Calculated properties

Crystal  Space group  Case  Functional  Remark  Result  experiment
AgCu  P21/m  -  DFT-r2SCAN  -  length of lattice vector a 6.839 Å; lattice constant b 2.797 Å; lattice parameter c 6.933 Å; density 9.845 g cm⁻³; mean nearest-neighbour distance 2.582 Å; ∠(a, c) of the conventional cell 119.3 °  AgCu (amorphous): density = 9.75 g/cm³ (metallic glass)
SrAu2In2  P4/nmm  -  MACE-MPA-0 (machine-learned potential)  -  ΔH_f -0.5 eV per atom  -
In2Ga2Te3S  Cmmm  -  PET-OMAD-S (machine-learned potential)  -  average volume per atom 27 Å³/atom  -
In5GaP3Sb3  Pmm2  -  SevenNet-l3i5 (machine-learned potential)  without LO-TO splitting  top zone-centre optical mode 314 cm⁻¹  -
BaCaCuZn4Ge3  P-4m2  +3% biaxial strain parallel to (001)  PET-OMat-S (machine-learned potential)  -  strain energy 5.579 meV/atom; ⟨σ_∥⟩ (tension positive) 1.345 GPa  -
alpha-aluminum hydride  -  P = 20 GPa  vdW-DF-C09  -  average volume per atom 6 Å³/atom  AlH3 (Pnnm) at ambient pressure: volume = 9.52 Å³/atom (293 K, diffraction)
Sr2Ca3Ir2  C2/m  -  DFT-HSE06  -  mean density of states in a window of roughly ±0.2 eV centred on E_F 0.408 states/eV per atom; VRH shear modulus G 17.58 GPa; isotropic Young's modulus in the Voigt–Reuss–Hill (VRH) scheme 45.05 GPa; ν_H 0.281; longitudinal wave velocity of the polycrystalline aggregate 3.261 km/s; polycrystalline shear wave velocity 1.798 km/s  -
ordered Zr0.5Ti1.5Si  Fmm2  -  DFT (LDA)  doubtful: it includes the strain energy of another functional's geometry  ΔH_f -0.7 eV per atom  -
Ti4C3O  R-3m  -  BEEF-vdW  -  mean density of states in a window of roughly ±0.2 eV centred on E_F 0.383 states/eV per atom  -
Cr2HgN  Pmmn  -  PET-OMat-S (machine-learned potential)  -  average volume per atom 14 Å³/atom  -
orthorhombic nickel germanide  -  shear strain of +3.6% between the [100] and [001] directions  DFT-PBEsol  -  mean density of states in a window of roughly ±0.2 eV centred on E_F 0.303 states/eV per atom; strain energy 6.128 meV/atom; shear stress τ 4.137 GPa  -
anatase TiO2  I41/amd  +2.25% shear strain between [001] and [110]  vdW-DF-cx  -  strain energy 0.766 meV/atom; shear stress τ 0.938 GPa  -
HfSn3S7Se  R3m  -  DFT-r2SCAN  -  average volume per atom 24 Å³/atom  -
rock-salt YN  Fm-3m  -1.6% biaxial strain in the (110) plane  DFT-HSE06  -  density 6.036 g cm⁻³; mean nearest-neighbour distance 2.400 Å; minimum first-shell coordination distance d_min of Y 2.400 Å; maximum distance from Y to its first-shell neighbors 2.429 Å; lattice strain Δd/d_0 of the (110) planes 0.811 %  unstrained YN (cubic, Fm-3m): density = 5.9 g/cm³ (theoretical (fully dense) density)
In2CdTe2  P21/m  -  DFT-HSE06  -  mean density of states in a window of roughly ±0.2 eV centred on E_F 0.252 states/eV per atom  -
Zr3Ta2AlC2  P3m1  -  SCAN  -  calculated bandgap energy 0.0 eV  -
Ag2CoI4  P-42m  parallel spin configuration  r2SCAN+rVV10  -  net magnetic moment μ 0.4 μB per atom  -
HfV2N  P4/nmm  -  DFT-PBEsol  without LO-TO splitting  top zone-centre optical mode 548 cm⁻¹  -
Hf2PdSb3  P-4m2  -  DFT-HSE06  -  calculated bandgap energy 0.0 eV  -
C8H4As2  P21/c  -  r2SCAN+D3(BJ)  -  average volume per atom 15 Å³/atom  -
Cu2InAlSe4  Fmm2  -  r2SCAN0  -  energy at which optical absorption first reaches 10 per micrometre 3.133 eV; reflectance R at λ = 589 nm 21.80 %; index of refraction at 589 nm 2.751; extinction coefficient k at 589 nm 0.008; index of refraction at 193 nm 2.670; extinction coefficient k at 193 nm 1.903  -
La2SbSe  Fd-3m  +1.2% biaxial strain in the (001) plane  DFT-PBEsol  -  average volume per atom 31 Å³/atom  -
Sc3YN2  P63/mmc  +2.4% biaxial strain in the (0001) plane  r2SCAN+rVV10  -  calculated bandgap energy 0.0 eV  -
Na3Mn2BiO6  C2  under biaxial strain of +2.25% in the (001) plane, other dimensions fixed  DFT-HSE06  -  net magnetic moment μ 0.0 μB per atom  -